DFT results

When Cd₂SeTe (P3m1) (under biaxial strain of -1.5% in the (0001) plane) is calculated with PET-OMat-S (machine-learned potential), the energy relative to the unstrained cell is 3.304 meV/atom and the mean in-plane stress, positive in tension is -1.091 GPa. We ran DFT (PBEsol) on Cd2SSe (I212121) (+1% biaxial strain in the (001) plane) and found that its mean electron mass is 0.08 m_e. When hexagonal Ge₂Sb₂Te₅ (+2% [112̄0] uniaxial strain, lateral dimensions fixed) is calculated with r2SCAN meta-GGA, the calculated band gap is 0.27 eV. Experiment gives unstrained Ge2Sb2Te5 (hexagonal, P-3m1) an optical gap of 0.5 eV. We ran DFT (PBEsol) on AlInP₂ (P4̄m2) and found that its calculated band gap is 1.33 eV. In experiments on In0.5Al0.5P (zincblende random alloy, F-43m), the smallest direct gap is 2.6 eV (film, low-temperature optical absorption).